DFT results

InAl3P4 [P3m1], shear strain of +6.75% between the [0001] and [1-100] directions by r2SCAN → mean distance to the nearest neighbour 2.390 Å, shortest distance from In to its first shell of neighbours 2.479 Å, longest distance from In to its first shell of neighbours 2.559 Å
ZrMoSe3Te [P3m1] by r2SCAN+rVV10 → density of states within about 0.2 eV of the Fermi level 0.331 states/eV per atom
Ge6SiC [R3m], +1% uniaxial strain along [0001] by HSE06 → calculated band gap 0.00 eV
K2NiF4-type Sr2TiO4, shear strain of +2.25% between the [001] and [110] directions by PET-OMat-S (machine-learned potential) → mean lattice thermal conductivity at 300 K 4.353 W/(m K), lattice thermal conductivity across the c axis at 300 K 5.034 W/(m K), lattice thermal conductivity along the c axis at 300 K 2.993 W/(m K), mean lattice thermal conductivity at 300 K with a single isotope of each element 4.363 W/(m K); vs expt.: Sr2TiO4 (I4/mmm): thermal conductivity = 2.9 W/(m K) (film, 200 nm, along c, 295 K, time-domain thermoreflectance)
Fe5In [P-3m1] by PET-OMat-S (machine-learned potential) → bulk modulus 125 GPa
PbB2SiO6 [R-3] by r2SCAN+rVV10 → volume 10.3 Å³ per atom
SrLa2O2F4 [I4/mmm] by HSE06 → density 5.876 g/cm³, mean distance to the nearest neighbour 2.354 Å, lattice constant a 3.797 Å, lattice constant c 18.56 Å, mean distance from the O site to its 9 nearest neighbours 2.799 Å
Ta3WSi2 [Fmm2] by r2SCAN → formation energy -0.48 eV per atom
Cu [Fm-3m], -1% uniaxial strain along [001] by PET-OMAD-S (machine-learned potential) → energy relative to the unstrained cell 0.241 meV/atom, uniaxial stress, positive in tension -0.673 GPa
MgCdSe2 [R3m] by GAM → formation energy -0.67 eV per atom
MnNi3Ga2 [P-3m1], ε_biax = +1.5% in the (0001) plane, all other strains zero by PBEsol+DMFT → largest lasting moment of a d shell in the paramagnet 3.568 μB, largest instantaneous moment of a d shell 3.716 μB
ScAl3N4 [Amm2], 4 GPa by LDA → calculated smallest direct gap 3.126 eV
MoP2 [C2/m] by PBEsol → bulk modulus 196 GPa; vs expt.: MoP2 (Cmc21): bulk modulus = 238 GPa (equation-of-state fit to compression data)
TiSn2Se6 [C2/m] by rVV10 → lowest optical phonon at the zone centre (negative if imaginary) -91.24 cm⁻¹
In3B2NP4 [R3m] by PBEsol → volume 17.4 Å³ per atom
MgCdPb2N4 [I-4] by SevenNet-l3i5 (machine-learned potential) → shear modulus (Hill average) 32.94 GPa, Young's modulus (Hill average) 89.11 GPa, elastic constant C11 123.8 GPa, elastic constant C12 88.23 GPa, elastic constant C13 88.60 GPa, elastic constant C33 128.7 GPa